HfCl (R-3m): calculated and measured properties

Lattice constant c. Calculations give 26.41 Å with PBE+D3(BJ). In the lab it is 26.65 Å (3-layer polytype, X-ray powder diffraction) and 26.582 Å (Guinier X-ray powder diffraction).

Lattice constant a. Calculations give 3.352 Å with PBE+D3(BJ). Measurements give 3.377 Å (ZrCl type).